DFT results

We ran LAK on CdPbSe2 [P-4m2] and found that its mean electron mass is 0.32 electron masses. When InB7N8 [Cmm2] (at 8 GPa) is calculated with rev-vdW-DF2, the mean electron mass is 0.74 electron masses. We ran LDA+SOC on Li2ZrTeO6 [R3] (+0.8% biaxial strain in the (0001) plane) and found that its mean electron mass is 0.81 electron masses. We ran DFT-LDA on Se5S [P1] and found that its mean electron mass is 0.09 electron masses. We ran DFT (PBE) on Zr3Si3N8 [R3] (+1% uniaxial strain along [0001], other dimensions held) and found that its mean electron mass is 0.95 electron masses. We ran r2SCAN+rVV10 on ordered WSe0.75Te1.25 [P3m1] and found that its mean electron mass is 0.50 electron masses. We ran DFT (r2SCAN) on SrAl2HfO6 [Imm2] (+1.6% biaxial strain in the (001) plane) and found that its mean electron mass is 1.24 electron masses. We ran DFT (PBEsol) on K2PbO3 [Cmcm] and found that its mean electron mass is 0.45 electron masses. Experimentally, unstrained ZnS (P63mc) has an electron mass of 0.28 m_e (experimental value quoted from Madelung's 1992 compilation). When wurtzite ZnS [P63mc] (+1.5% uniaxial strain along [1-100]) is calculated with DFT-LDA, the mean electron mass is 0.17 electron masses. When Hg2SO4 [P2/c] (-1% biaxial strain in the (001) plane) is calculated with r2SCAN+rVV10, the mean electron mass is 0.39 electron masses. We ran RPBE on Mg3F2Br4 [I4/mmm] and found that its mean electron mass is 0.39 electron masses. When La2YLuO6 [P3m1] is calculated with DFT (PBE), the mean electron mass is 1.09 electron masses. We ran DFT (r2SCAN) on ZrSi3O8 [Fmm2] and found that its mean electron mass is 0.74 electron masses. We ran DFT (PBEsol) on La2I3Br3 [P-6] (-3% biaxial strain in the (11-20) plane) and found that its mean electron mass is 1.40 electron masses. When Na6Cl5Br [Cmmm] is calculated with DFT-LDA, the mean electron mass is 0.37 electron masses. When ordered Sn1.5Ge0.5SiN4 [Imm2] (+3.38% shear strain between [001] and [010]) is calculated with mBJ, the mean electron mass is 0.22 electron masses.